Computed values

tetragonal bismuth oxychloride was studied in DFT-PBEsol, where its a-axis length equals 3.881 Å and its unit-cell parameter c equals 7.369 Å. As measured, it has a = 3.891, c = 7.369 Å (PbFCl type, 299 K).

spinel iron chromium sulfide (Fd-3m) was studied in MS2, where its a-axis length equals 9.980 Å. Experimentally, it has a = 9.97 Å (spinel).

Within LAK, monazite europium phosphate is found to have an a-axis length of 6.409 Å, a unit cell dimension b of 6.954 Å, a unit-cell parameter c of 8.121 Å and a beta of 126.40 deg. When it is measured, b = 6.862 Å (diffraction, on the paper's own axes).

Ga4SnS7 (Pc) was studied in DFT-r2SCAN, where its a-axis length equals 7.310 Å, its unit cell dimension b equals 6.420 Å, its unit-cell parameter c equals 12.515 Å and its beta equals 106.36 deg. When Ga4SnS7 (Pc) is measured, a = 7.269, b = 6.361, c = 12.408 Å (293 K, X-ray diffraction, on the paper's own axes).

Within revPBE, Cd4As2Br3 (Pa-3) is found to have an a-axis length of 13.156 Å. In experiments on it, a = 12.625 Å (150 K, diffraction).

auricupride (Cu3Au) was studied in revPBE, where its a-axis length equals 3.810 Å. Measurements on it find a = 3.748 Å (L1_2, 298 K).

palladium iodate (Pbca) was studied in MS2, where its a-axis length equals 6.367 Å, its unit cell dimension b equals 6.267 Å and its unit-cell parameter c equals 14.135 Å. In the lab, it shows a = 5.839, b = 6.037, c = 15.071 Å (293 K, diffraction, on the paper's own axes).

rock-salt cesium hydride was studied in rev-vdW-DF2, where its a-axis length equals 6.310 Å. In experiments on it, a = 6.39 Å (rock salt).

Within RPBE, h-holmium manganite is found to have an a-axis length of 6.197 Å and a unit-cell parameter c of 11.555 Å. Experimentally, it has a = 6.136, c = 11.42 Å (hexagonal).

YNiSi3 (Cmmm) was studied in revTPSS, where its a-axis length equals 3.902 Å, its unit cell dimension b equals 20.888 Å and its unit-cell parameter c equals 3.913 Å. In experiments on it, a = 3.93, b = 21.021, c = 3.96 Å (single crystal, single-crystal X-ray diffraction, on the paper's own axes).

Within DFT-HSE06, Tl2Cu2SnS4 (Ibam) is found to have an a-axis length of 5.388 Å, a unit cell dimension b of 11.495 Å and a unit-cell parameter c of 13.635 Å. When it is measured, a = 5.379, b = 11.268, c = 13.413 Å (175 K, diffraction, on the paper's own axes).

Within r2SCAN+rVV10, ZrW2O8 (P213) is found to have an a-axis length of 9.185 Å. In the lab, it shows a = 9.159 Å (cubic).

La3Ni (Pnma) was studied in AM05, where its a-axis length equals 7.007 Å, its unit cell dimension b equals 9.972 Å and its unit-cell parameter c equals 6.452 Å.

hcp zinc (P63/mmc) was studied in BLYP (remark: it relaxed far from the starting structure), where its a-axis length equals 2.636 Å and its unit-cell parameter c equals 5.999 Å. In the lab, Zn (P63/mmc) shows a = 2.66, c = 4.94 Å (hexagonal).

Within optB88-vdW, Sr-åkermanite (strontium magnesium disilicate) (P-421m) is found to have an a-axis length of 8.040 Å and a unit-cell parameter c of 5.182 Å. When it is measured, a = 8.011, c = 5.164 Å (295 K, powder XRD).

β-Ti3Au (Pm-3n) was studied in vdW-DF3-opt2, where its a-axis length equals 5.063 Å. In the lab, it shows a = 5.094 Å (A15).

Within rVV10, hexagonal rhenium diboride (P63/mmc) is found to have an a-axis length of 2.925 Å and a unit-cell parameter c of 7.542 Å. Experimentally, it has a = 2.899, c = 7.493 Å (synchrotron powder XRD).

Within DFT (LDA), Eu2O2(SO4) (C2/c) is found to have an a-axis length of 13.382 Å, a unit cell dimension b of 4.149 Å, a unit-cell parameter c of 8.010 Å and a beta of 107.76 deg.

Within HSE06+D3, SrGe2 (P-3m1) is found to have an a-axis length of 4.056 Å and a unit-cell parameter c of 5.068 Å. In experiments on it, a = 4.104, c = 5.165 Å (diffraction).

La3Te4 (I-43d) was studied in vdW-DF2, where its a-axis length equals 10.042 Å. Experimentally, it has a = 9.634 Å (Th3P4 type).

θ-CuAl2 (I4/mcm) was studied in r2SCANh, where its a-axis length equals 6.036 Å and its unit-cell parameter c equals 4.731 Å. As measured, CuAl2 (I4/mcm) has a = 6.062, c = 4.89 Å (tetragonal).

Ca3Fe2Si3O12 (Ia-3d) was studied in optB86b-vdW, where its a-axis length equals 12.093 Å. Experiment gives it a = 12.048 Å (298 K, X-ray powder diffraction).

Within optB88-vdW, hcp osmium is found to have an a-axis length of 2.760 Å and a unit-cell parameter c of 4.353 Å. Measurements on it find a = 2.731, c = 4.32 Å (hcp, 293 K).

alpha-Cd3P2 (P42/nmc) was studied in AM05, where its a-axis length equals 8.709 Å and its unit-cell parameter c equals 12.237 Å. When Cd3P2 (P42/nmc) is measured, a = 8.746, c = 12.28 Å (tetragonal).